DFT results

ScWO4 (C2/m) was studied in r2SCAN, where its average volume per atom equals 11.5 A^3/atom.
F6NbV (P-1) was studied in r2SCAN, where its average volume per atom equals 14.4 A^3/atom.
AuIn3Sb2Te2 (P-4m2) was studied in r²SCAN+rVV10, where its average volume per atom equals 33.8 A^3/atom.
scandium sesquisulfide (Fddd) (spin polarisation off) was studied in r2SCAN, where its average volume per atom equals 21.4 A^3/atom.
Within r²SCAN+rVV10, Br3SeW (C2/m) is found to have an average volume per atom of 26.8 A^3/atom.
GdSi6Th2 (P6/mmm) was studied in r2SCAN, where its average volume per atom equals 20.1 A^3/atom.
Within r2SCAN, TaTe4Tl3 (I-43m) is found to have an average volume per atom of 37.1 A^3/atom.
α-LiGaO2 (R-3m) was studied in PBE0, where its average volume per atom equals 8.8 A^3/atom. In experiments on LiGaO2 (Pna21), the volume is 10.75 Å³/atom (diffraction).
Within r2SCAN, calcium sulphate (R3m) is found to have an average volume per atom of 12.9 A^3/atom. When CaSO4 (Cmcm) is measured, the volume is 12.72 Å³/atom (diffraction).
Cu3LaO4 (Pm-3n) was studied in r2SCAN, where its average volume per atom equals 11.9 A^3/atom.
Within r2SCAN, CoPSc (Pnma) is found to have an average volume per atom of 13.7 A^3/atom.
MnOs4Ti2V (P4/mmm) was studied in r2SCAN, where its average volume per atom equals 14.1 A^3/atom.
Within r2SCAN, C2Ta3 (P63/mmc) is found to have an average volume per atom of 12.7 A^3/atom.
tricalcium tungstate (P21/c) was studied in r2SCAN, where its average volume per atom equals 12.8 A^3/atom. In experiments on it, the volume is 12.91 Å³/atom (diffraction).
zirconium monohydride (R-3) was studied in r2SCAN, where its average volume per atom equals 12.5 A^3/atom. Measurements on ZrH (P42/mmc) find a volume of 13.01 Å³/atom (diffraction).
Ti4Fe4H (I4/mmm) was studied in r2SCAN, where its average volume per atom equals 12.3 A^3/atom.